Calculated properties

| Crystal | Space group | System | experimental value | Theory | Result |
|---|---|---|---|---|---|
| ordered Mg0.5Zn0.5As | P2_1/c | - | - | r²SCAN+rVV10 | volume per atom 20.5 Å³/atom |
| YSc2ON2 | P3m1 | - | - | r²SCAN | plasma energy (minimum over polarisation directions) 3.24 eV; plasma frequency anisotropy ωp,mid/ωp,max along the principal axes 1; planar-surface αs 42 %; daylight transmittance at a film thickness of 10 nm 92 %; LSPR quality factor −ε′/ε″ (λ = 633 nm) 1.85; R at 633 nm 62 % |
| AgScS2 | P-3m1 | - | - | HSE06 | computed direct band gap 2.27 eV |
| Cu2ZnTiS4 | I-4 | temperature: 600, bands: hse06, doping: 21 | - | Boltzmann transport at a constant relaxation time (r²SCAN's bands fitted to HSE06's, with spin-orbit coupling) | CRTA Seebeck coefficient α at a p-type doping level of 10²¹ cm⁻³ and 600 K 187 uV/K; hole transport effective mass at 600 K and a carrier density of 10²¹ cm⁻³ 2.65 m₀; hole complexity factor at 600 K and p = 10²¹ cm⁻³ 2.1; p-type PF_max (600 K, τ = 10 fs) 37.2 μW/(cm K²); doping-optimized p-type power factor along the most favorable axis at 600 K for a 10 fs scattering time 43.7 μW/(cm K²); p-type power factor anisotropy at 600 K (best-axis peak over worst-axis value at the same doping) 1.8 |
| Fe3Te | P4/nmm | double counting: fixed, bands: r2scan, kelvin: 600, wavelength: 5000 | - | r²SCAN+DMFT at 600 K with no U on the anions and a fixed double counting | computed paramagnetic-state gap in the dynamical mean-field theory calculation of optical properties 0.0 eV; reflectivity at 5000 nm (DMFT) 77 %; optical absorption coefficient α at λ = 5000 nm (DMFT) 20.3 per μm; ∫σ_DMFT(ω)dω/∫σ_band(ω)dω for ħω below 0.5 eV 105 %; solar absorptance αs of a planar surface (DMFT) 41 %; visible light transmittance of a 10 nm metal film (DMFT) 29 % |
| LiMg2Nb3B12 | P6/mmm | spin-orbit: if heavy | - | linear response in r²SCAN | EPC constant λ 0.36 |
| Ni5Si3 | C2/c | (011) facet, no spin | - | r²SCAN | E_surf 2.05 J m⁻² |
| Y2NBrF | P-3m1 | - | - | rev-vdW-DF2 | formation energy from the elements -2.42 eV/atom |
| ScOs2Ga | Fm-3m | (211) facet | - | r²SCAN | E_surf 1.56 J m⁻² |
| LaB3O6 | R3 | - | - | HSE06 | computed VBM–CBM gap 7.25 eV |
| Li5GeP3 | Imm2 | - | Li5GeP3 (CaF2 type, Fm-3m): density 2.18 g/cm³ (X-ray density) | r²SCAN | density 2.25 g/cm^3; energy relative to the most stable decomposition products 16 meV/atom; E_coh per atom 3.09 eV/atom |
| LaIrSb3 | Pbcm | gap: HSE06, wavelength: 193, period: 100, width: 30, height: 150 | - | r²SCAN, with independent particles | 193 nm refractive index (RI) of the film 1.55; thin-film extinction coefficient (k) at λ = 193 nm 2.28 |
| Cs4CuTa3F22 | P-1 | - | - | HSE06 | computed VBM–CBM gap 4.29 eV |
| RuNbO5 | P-1 | - | - | r²SCAN | site magnetic moment (max.) 1.28 Bohr magnetons; spontaneous magnetization 0.00 T; energy of the lowest non-ferromagnetic order relative to the ferromagnetic state -113 meV per magnetic atom |
| Pt5Si3 | Imm2 | - | - | r²SCAN | formation energy from the elements -0.68 eV/atom |
| Nb6PbSi | F4_132 | - | - | r²SCAN | magnetization M 0.00 Bohr magnetons per atom |
| NaInSb2 | P2_1 | - | - | HSE06 | computed VBM–CBM gap 0.96 eV |
| MgSb2I2 | R-3m | carriers: electrons | - | HSE06 with spin-orbit coupling where it matters, over all directions | electron effective mass m* 0.36 m₀ |
| La2GaN3 | C2/c | - | - | r²SCAN | volume per atom 15.6 Å³/atom |
| VO2F | P6_3/m | start: r²SCAN | - | GW (G0W0@r²SCAN) | computed VBM–CBM gap 5.05 eV |
| VO | P6_3/mmc | (10-12) facet | - | r²SCAN | E_surf 1.92 J m⁻² |
| R-Nb2O5 | - | - | Nb2O5 (P2/m): shear modulus 58.5 GPa (polycrystal, 295 K, sonic resonance); Nb2O5 (phase not stated): Young's modulus 150 GPa (ceramic, 293 K, hot pressed, approximate) | r²SCAN | modulus of rigidity (G) 55 GPa; Young's modulus E 149 GPa |
| BaThO3 | R3c | - | - | HSE06 | formation energy from the elements -3.44 eV/atom |
| MgPtO3 | R-3 | - | - | HSE06 | computed VBM–CBM gap 3.92 eV |